Computed values

compound, symmetry, case, theory, remark, result, observed
Zn3CuPd4, P4/mmm, no spin, r²SCAN, -, mass density 10.36 g/cm³; cohesive energy of the solid 3.59 eV per atom; density of states at the Fermi level 0.218 per eV per atom, -
CsAl2I7, Fdd2, -, GGA-PBE, -, magnetic moment 0.00 Bohr magnetons per atom, -
PtNiTa, Ama2, -, r²SCAN, -, mass density 16.51 g/cm³; energy relative to competing phases 1 meV per atom; cohesive energy of the solid 6.68 eV per atom; density of states at the Fermi level 0.38 per eV per atom, -
CuPt2Co, I4/mmm, -, r²SCAN, -, mean atomic volume 13.5 Å³/atom, -
Sc2CsF7, I4/mcm, -, r²SCAN, -, mean atomic volume 17.2 Å³/atom, -
cubic perovskite BaLiF3, -, -, G0W0 with the Bethe-Salpeter equation (from r2SCAN), -, calculated optical gap E_opt from G_0W_0 plus the Bethe-Salpeter equation 9.91 eV; lowest direct excitonic transition energy from G₀W₀ and the Bethe–Salpeter equation 9.91 eV; calculated electron–hole binding energy counted in the optical gap E_opt 0.97 eV, band gap = 9.8 eV
K2OsO6H4, I4mm, -, r2SCAN+rVV10, -, calculated electronic band gap 0.66 eV, -
Pt3V2Hf3C, P63/mcm, -, r²SCAN, -, mean atomic volume 15.6 Å³/atom, -
PdMnSb, P4/nmm, -, r²SCAN, -, mean atomic volume 18.9 Å³/atom, PdMnSb (F-43m): volume = 20.16 Å³/atom (diffraction)
IrSeI, F-43m, -, HSE, -, calculated smallest direct gap 2.04 eV, -
PbIF, Pnma, -, r²SCAN, -, mean atomic volume 27.9 Å³/atom, "PbIF (P4/nmm): volume = 26.33 Å³/atom (293 K, diffraction)"
RuScNi2O6, R3, transition: Curie, r2SCAN linear response, -, Curie-Weiss temperature from linear response -565 K; width of the magnon spectrum calculated by linear response 182 meV; spin-wave stiffness D from linear response 1878 meV Å², -
LiNiFe2O4, I-4m2, -, r²SCAN, the magnetic order is undecided, largest atom-resolved magnetic moment 3.71 μB; magnetic polarization J 0.00 T; absolute spin polarisation at the Fermi level 0.0 %, -
NaAcTi2O6, Fm-3m, -, r²SCAN, -, shear modulus of elasticity 113.6 GPa; elastic modulus (E) 286 GPa, -
HoPb2SI5, P-3m1, -, GGA-PBE, -, mean atomic volume 43.9 Å³/atom, -
Mn2LuGdI, P63mc, -, r2SCAN+rVV10, -, mass density 7.91 g/cm³; energy relative to competing phases 106 meV per atom; cohesive energy of the solid 3.88 eV per atom; density of states at the Fermi level 0.32 per eV per atom, -
BiAl2AsO6, P-1, -, r2SCAN+rVV10, -, mean atomic volume 13.1 Å³/atom, -
TiTaOs2, Cmmm, -, GGA-PBE, -, mass density 16.31 g/cm³; energy relative to competing phases -4 meV per atom; density of states at the Fermi level 0.44 per eV per atom, -
MgWO4, C2, -, GGA-PBE, -, mean atomic volume 27.3 Å³/atom, MgWO4 (P2/c): volume = 11.00 Å³/atom (diffraction)
AgIO3, I4/m, -, r²SCAN, -, magnetic moment 0.00 Bohr magnetons per atom, -
MnFe2O4, I-4, -, r2SCAN+U, -, largest atom-resolved magnetic moment 4.05 μB; magnetic polarization J 0.60 T; min(E_non-FM) − EFM -279 meV per magnetic atom, "MnFe2O4 (Fd-3m): saturation magnetisation = 0.52 T (298 K); MnFe2O4 (spinel, Fd-3m): ordered moment = 4.6 μB (for Mn, 4.2 K, tetrahedral A-site average, about 81% Mn, rest Fe, neutron diffraction)"
AuAg2Gd6, P-62m, -, r²SCAN, -, mass density 8.91 g/cm³; cohesive energy of the solid 4.01 eV per atom; density of states at the Fermi level 0.83 per eV per atom, -
LiK4IO6, C2/m, -, r²SCAN, -, magnetic moment 0.00 Bohr magnetons per atom, -
Ca2PdPt2Be, Pbcm, -, r²SCAN, -, mass density 9.37 g/cm³; energy relative to competing phases 30 meV per atom; cohesive energy of the solid 4.75 eV per atom; density of states at the Fermi level 0.27 per eV per atom, -